CsNa2LaI6 in R3 / SevenNet-l3i5+D3(BJ) (machine-learned potential) / lowest zone-center optical phonon frequency (negative if imaginary): 24.28 cm-1
ordered KSe0.5S0.5 in P63mc, +4.5% (0001) biaxial strain, out-of-plane dimension fixed / DFT-HSE06 / theoretical minimum direct band gap: 2.182 eV
hydrogen iodide in Cmc21, at p = 1 GPa / DFT (LDA) / lowest zone-center optical phonon frequency (negative if imaginary): 47.65 cm-1
copper(I) telluride in P43212 / DFT-PBEsol (remark: without LO-TO splitting) / highest optical phonon frequency at Γ: 230 cm-1
silica in I-42d, +2% strain applied along the [110] axis / SCAN+rVV10 / strain energy per atom: 0.743 meV atom⁻¹ / uniaxial stress (tension positive): 1.024 GPa
Ba4Zn2As3P in Cm / rSCAN (remark: doubtful: it includes the strain energy of another functional's geometry) / E_f: -1.13 eV atom⁻¹
Ti4TaCu3 in P4/mmm / DFT-r2SCAN / E_f: -0.02 eV atom⁻¹
InAl2NAs2 in Immm / r²SCAN-L (remark: doubtful: it includes the strain energy of another functional's geometry) / E_f: -0.10 eV atom⁻¹
Rb2MgZnSTe2 in Cm / DFT-r2SCAN / direction-averaged hole mass mh (harmonic mean): 0.618 mₑ
emplectite (CuBiS2), at p = 4.5 GPa / DFT-PBEsol / average volume per atom: 19.9 Å³/atom [expt.: CuBiS2 (Pnma) at ambient pressure: volume = 21.85 Å³/atom (diffraction)]
BaHgS2 in R-3m / SCAN / theoretical electronic band gap: 2.60 eV
magnesite (magnesium carbonate), (0001)-plane biaxial strain: +0.75% / PET-OMat-S (machine-learned potential) / average volume per atom: 9.7 Å³/atom [expt.: unstrained MgCO3 (R-3c): volume = 9.30 Å³/atom (diffraction)]
Fr2Ga2P2O in C2/m / DFT-PBEsol (remark: without LO-TO splitting) / highest optical phonon frequency at Γ: 621 cm-1
nitrogen dioxide in P-1, at p = 2 GPa / HSE06+D3 (remark: without LO-TO splitting) / highest optical phonon frequency at Γ: 1905 cm-1 [expt.: NO2 (Im-3) at ambient pressure: highest zone-centre phonon = 1724 cm⁻¹ (Raman)]
CuCd2GaS4 in I-4 / DFT-HSE06 / average volume per atom: 22.0 Å³/atom
Hf2VIrO8 in Cmm2, on the lattice of Hf2NbIrO8 / DFT-r2SCAN / nearest-neighbor distance averaged over all atoms: 1.960 angstrom / mean distance d_avg of the 6 nearest atoms from the V site: 1.945 angstrom
low-pressure magnesium boron nitride, (0001)-plane biaxial strain: -1% / PET-OMat-S (machine-learned potential) / average volume per atom: 12.5 Å³/atom [expt.: unstrained Mg3BN3 (P63/mmc): volume = 12.46 Å³/atom (diffraction)]
CaMoB4 in P6/mmm / WC / average volume per atom: 9.9 Å³/atom
Sn2PdTeS4Se in P1 / rev-vdW-DF2 (remark: doubtful: it includes the strain energy of another functional's geometry) / E_f: -0.38 eV atom⁻¹
SrN3Cl in P21/m / DFT-HSE06 / E_f: -0.86 eV atom⁻¹
W2IrNi in Pmm2 / SevenNet-l3i5 (machine-learned potential) / VRH shear modulus G: 69.71 GPa / Hill-averaged Young's modulus: 193.5 GPa / νH: 0.388 / longitudinal wave speed cL in a polycrystal: 4.612 km/s / polycrystalline transverse sound velocity: 1.975 km/s / Debye temperature from elastic constants: 273.3 K
zinc telluride / DFT-r2SCAN (remark: without LO-TO splitting) / highest optical phonon frequency at Γ: 176 cm-1 [expt.: highest zone-centre phonon = 176.8 cm⁻¹ (inelastic neutron scattering at room temperature)]
B5N4Sb in I-4 / DFT-PBEsol / theoretical minimum direct band gap: 2.673 eV
Cu2SbPS8 in C2 / rVV10 (remark: without LO-TO splitting) / highest optical phonon frequency at Γ: 559 cm-1